DFT results

Task: estimate the DD-RSH-CAM result for Sb4Se3 (space group Pnma).
Answer: computed band-gap energy 1.81 eV

Task: estimate the r2SCAN+rVV10 result for Pb2GeSn (space group P-4m2).
Answer: ΔE_f 0.24 eV/atom

Task: estimate the BEEF-vdW result for Ba3In2O6 (space group I4/mmm) (under biaxial strain of +2% in the (110) plane, other dimensions fixed).
Answer: strain-induced change in total energy 8.145 meV atom⁻¹ and average in-plane stress (tensile positive) 3.682 GPa

Q: What does rSCAN give for BeAg2SiS4 (space group I-4) (on the lattice of BeAg2GeS4)?
A: The computed band-gap energy is 2.54 eV.

Task: estimate the GW (G0W0 from PBE) result for MgZn3Te4 (space group P-43m) (+1.5% biaxial strain in the (110) plane).
Answer: computed min. direct gap 2.032 eV
Experiment gives unstrained MgZn3Te4 (alloy, F-43m) a band gap of 2.4 eV (UV-vis-NIR transmittance).

Task: estimate the HSE06 result for WZ indium phosphide (+3% shear deformation between [11-20] and [0001]).
Answer: computed band-gap energy 1.38 eV
Experiment gives InP (P63mc) a band gap of 1.42 eV (nanostructure, 300 K, photoluminescence).

Task: estimate the GAM result for ZnSnSb2 (space group I-42d) (-0.75% biaxial strain in the (110) plane).
Answer: mean atomic volume 34.3 A^3/atom

Task: estimate the HSE06+D3(BJ) result for ScAs3S6 (space group R3m).
Answer: ΔE_f -0.68 eV/atom

Task: estimate the r2SCAN result for Mg3Rh2Cu (space group P4/mmm).
Answer: ΔE_f -0.37 eV/atom

Task: estimate the RS-DDH result for cristobalite-type PNO (space group I212121) (uniaxial strain ε = -0.8% along [100]).
Answer: computed min. direct gap 8.644 eV

Q: What does HSE06 give for Sr4Sb2O (space group I4mm) (-2% uniaxial strain along [001])?
A: The computed min. direct gap is 1.664 eV.

Task: estimate the rVV10 result for AlAsSe3 (space group C2/m).
Answer: G_Hill 9.45 GPa, Hill Young's modulus E_H 25.04 GPa and Poisson's ratio ν_H in the Hill approximation 0.325

Task: estimate the r2SCAN+D3(BJ) result for HfVI6 (space group P-31m) (remark: not the ground state; without LO-TO splitting).
Answer: top zone-centre optical mode 208 1/cm

Q: What does optB88-vdW give for MnCo (space group Pm-3m) (+2.4% biaxial strain in the (110) plane)?
A: The average DOS within approximately ±0.2 eV of the Fermi level is 0.912 states/eV per atom, the average Fermi velocity is 3.199 10⁵ m/s, the spin polarisation in the vicinity of the Fermi level is 80.39 %, the maximum atom-resolved spin moment is 2.849 Bohr magnetons, the strain-induced change in total energy is 14.16 meV atom⁻¹ and the average in-plane stress (tensile positive) is 7.913 GPa.

Task: estimate the r2SCAN+D3(BJ)-ATM result for Ca2ThTe3S (space group Amm2).
Answer: ΔE_f -1.86 eV/atom

Q: What does PET-OMAD-S (machine-learned potential) give for Sn2GeSi (space group R3m)?
A: The ΔE_f is 0.09 eV/atom.

Q: What does r2SCAN give for SnCSi (space group Imm2) (-1.2% biaxial strain in the (001) plane)?
A: The softest optical mode frequency at q = 0 (negative if unstable) is 89.84 1/cm.

Q: What does r2SCAN give for MgLa2 (space group Cmcm) (remark: without LO-TO splitting)?
A: The top zone-centre optical mode is 198 1/cm.

Q: What does PET-MAD-S 1.6 (machine-learned potential) give for scandium(III) telluride (space group R-3c)?
A: The G_Hill is 25.27 GPa, the Hill Young's modulus E_H is 64.94 GPa, the stiffness matrix element C11 is 78.89 GPa, the stiffness matrix element C12 is 30.32 GPa, the stiffness matrix element C13 is 38.23 GPa and the stiffness matrix element C33 is 83.18 GPa.

Q: What does revM11 give for InAl5As3Bi3 (space group P3m1)?
A: The computed band-gap energy is 4.10 eV.

Task: estimate the HSE06 result for ZrNiB4 (space group Cmmm) (remark: doubtful: it includes the strain energy of another functional's geometry).
Answer: ΔE_f -0.61 eV/atom

Task: estimate the r2SCAN result for Sc2AlN3 (space group C2/c).
Answer: softest optical mode frequency at q = 0 (negative if unstable) 20.38 1/cm

Q: What does PBEsol give for scandium monoxide (space group P63/mmc)?
A: The phonon-limited basal-plane resistivity at room temperature is 42.12 uOhm cm, the phonon-induced electrical resistivity in the c direction at room temperature is 9.999 uOhm cm, the dimensionless electron–phonon coupling λ_el-ph is 0.346 and the conduction-electron mean free path at room temperature is 6.888 nm.

Q: What does r2SCAN+SOC give for SnGe8Si3 (space group Pmm2) (remark: doubtful: it includes the strain energy of another functional's geometry)?
A: The ΔE_f is 0.04 eV/atom.